Crystal & Symmetry & expt. & Method & Remark & Result \\
\hline
ordered Zn$_{0.75}$Cd$_{0.25}$Te$_{0.75}$Se$_{0.25}$ & R3m, No. 160 & - & PET-OMAD-S (machine-learned potential) & - & Hill shear modulus 20.77 GPa; aggregate Young's modulus Y (VRH) 54.63 GPa; highest Γ-point phonon frequency of the simulation cell 185.3 cm-1; Zn$_{3}$CdTe$_{4}$–Zn$_{3}$CdSe$_{4}$ mixing energy (P-43m endmembers as reference) 14.23 meV atom⁻¹; ν$_{VRH}$ 0.315; polycrystalline longitudinal sound velocity 3.671 km s⁻¹ \\
ordered Hf$_{0.5}$Ti$_{0.5}$Cl$_{4}$ & P2, No. 3 & - & r²SCAN+rVV10 & - & Hill shear modulus 8.61 GPa; aggregate Young's modulus Y (VRH) 21.55 GPa; highest Γ-point phonon frequency of the simulation cell 449.6 cm-1 \\
B2 FeCo & - & - & MACE-MPA-0 (machine-learned potential) & - & Hill shear modulus 111.7 GPa; aggregate Young's modulus Y (VRH) 285.1 GPa; ΔE$_{mix}$ vs. Im-3m Fe and Im-3m Co -106.1 meV atom⁻¹; ν$_{VRH}$ 0.276; polycrystalline longitudinal sound velocity 6.648 km s⁻¹; speed of sound (shear waves, polycrystal) 3.697 km s⁻¹ \\
Bi$_{2}$ZnS$_{4}$ & I-42d, No. 122 & - & PET-OMAD-S (machine-learned potential) & - & Hill shear modulus 20.46 GPa; aggregate Young's modulus Y (VRH) 54.81 GPa; c$_{11}$ 97.36 GPa; c$_{12}$ 32.91 GPa; c$_{13}$ 44.57 GPa; c$_{33}$ 74.02 GPa \\
TiNbSi$_{2}$ & Immm, No. 71 & - & PET-OMat-S (machine-learned potential) & - & Hill shear modulus 68.96 GPa; aggregate Young's modulus Y (VRH) 179.7 GPa; ν$_{VRH}$ 0.303; polycrystalline longitudinal sound velocity 6.772 km s⁻¹; speed of sound (shear waves, polycrystal) 3.601 km s⁻¹; Debye temperature derived from elastic moduli 481.8 K \\
Ag$_{5}$CuSn$_{2}$ & P2$_{1}$/m, No. 11 & - & MACE-MPA-0 (machine-learned potential) & - & Hill shear modulus 17.37 GPa; aggregate Young's modulus Y (VRH) 48.04 GPa; ν$_{VRH}$ 0.383 \\
metacinnabar (mercuric sulfide) & - & C11 81.3 GPa (β, 300 K), C12 62.2 GPa (cubic), C44 26.4 GPa (cubic) & LDA & doubtful & Hill shear modulus 14.54 GPa; aggregate Young's modulus Y (VRH) 40.58 GPa; c$_{11}$ 74.21 GPa; c$_{12}$ 60.43 GPa; c$_{44}$ 23.83 GPa; ν$_{VRH}$ 0.396 \\
Pt$_{5}$Au$_{3}$ & I4/mmm, No. 139 & - & EAM (force field) & - & Hill shear modulus 46.66 GPa; aggregate Young's modulus Y (VRH) 126.3 GPa; highest Γ-point phonon frequency of the simulation cell 156.4 cm-1; ΔE$_{mix}$ vs. Fm-3m Pt and Fm-3m Au 79.70 meV atom⁻¹; ν$_{VRH}$ 0.353; polycrystalline longitudinal sound velocity 3.243 km s⁻¹ \\
CoAl$_{7}$ & P2/m, No. 10 & - & MEAM (force field) & - & Hill shear modulus 38.37 GPa; aggregate Young's modulus Y (VRH) 101.5 GPa; ν$_{VRH}$ 0.322; polycrystalline longitudinal sound velocity 6.599 km s⁻¹; speed of sound (shear waves, polycrystal) 3.379 km s⁻¹; Debye temperature derived from elastic moduli 453.9 K \\
ordered Cd$_{0.2}$Hg$_{0.2}$Zn$_{0.6}$S & R3m, No. 160 & - & Stillinger-Weber (force field) & - & Hill shear modulus 31.70 GPa; aggregate Young's modulus Y (VRH) 84.49 GPa; c$_{11}$ 134.7 GPa; c$_{12}$ 61.45 GPa; c$_{13}$ 58.51 GPa; c$_{33}$ 131.1 GPa \\
Cs5ClBr4 & I4/m & - & PBEsol & - & Hill shear modulus 5.88 GPa; aggregate Young's modulus Y (VRH) 15.31 GPa; c$_{11}$ 27.17 GPa; c$_{12}$ 7.77 GPa; c$_{13}$ 4.02 GPa \\
Sn$_{5}$SiGe$_{6}$ & P31m, No. 157 & - & PET-OMAD-S (machine-learned potential) & - & Hill shear modulus 26.19 GPa; aggregate Young's modulus Y (VRH) 67.34 GPa; highest Γ-point phonon frequency of the simulation cell 354.2 cm-1; SiGe–SnGe mixing energy (P63mc endmembers as reference) 7.262 meV atom⁻¹; ν$_{VRH}$ 0.285; H$_{V}$ (empirical estimate) 3.955 GPa \\
Ti$_{5}$CN$_{4}$ & I4/m, No. 87 & Ti5CN4 (alloy, Fm-3m): Young's modulus 451 GPa (298 K, sound velocity) & MACE-MPA-0 (machine-learned potential) & - & Hill shear modulus 196.2 GPa; aggregate Young's modulus Y (VRH) 474.9 GPa; c$_{11}$ 551.0 GPa; c$_{12}$ 141.6 GPa; c$_{13}$ 121.7 GPa; c$_{33}$ 588.5 GPa \\
ordered Mg$_{2}$Si$_{0.5}$Ge$_{0.5}$ & P4/mmm, No. 123 & - & PBE & - & Hill shear modulus 44.09 GPa; aggregate Young's modulus Y (VRH) 103.4 GPa; Mg$_{2}$Ge–Mg$_{2}$Si mixing energy (Fm-3m endmembers as reference) 0.195 meV atom⁻¹; ν$_{VRH}$ 0.172; polycrystalline longitudinal sound velocity 6.642 km s⁻¹; speed of sound (shear waves, polycrystal) 4.179 km s⁻¹ \\
Al$_{4}$As$_{2}$S$_{3}$ & P-6m2, No. 187 & - & PET-OMAD-S (machine-learned potential) & - & Hill shear modulus 16.04 GPa; aggregate Young's modulus Y (VRH) 45.03 GPa; c$_{11}$ 149.8 GPa; c$_{12}$ 73.11 GPa; c$_{13}$ 29.96 GPa; c$_{33}$ 141.7 GPa \\
Na$_{6}$AsPSe$_{8}$ & P-4, No. 81 & - & PET-OMAD-S (machine-learned potential) & - & Hill shear modulus 9.25 GPa; aggregate Young's modulus Y (VRH) 24.21 GPa; highest Γ-point phonon frequency of the simulation cell 412.8 cm-1; Na$_{3}$AsSe$_{4}$–Na$_{3}$PSe$_{4}$ mixing energy (P-421c endmembers as reference) -0.443 meV atom⁻¹ \\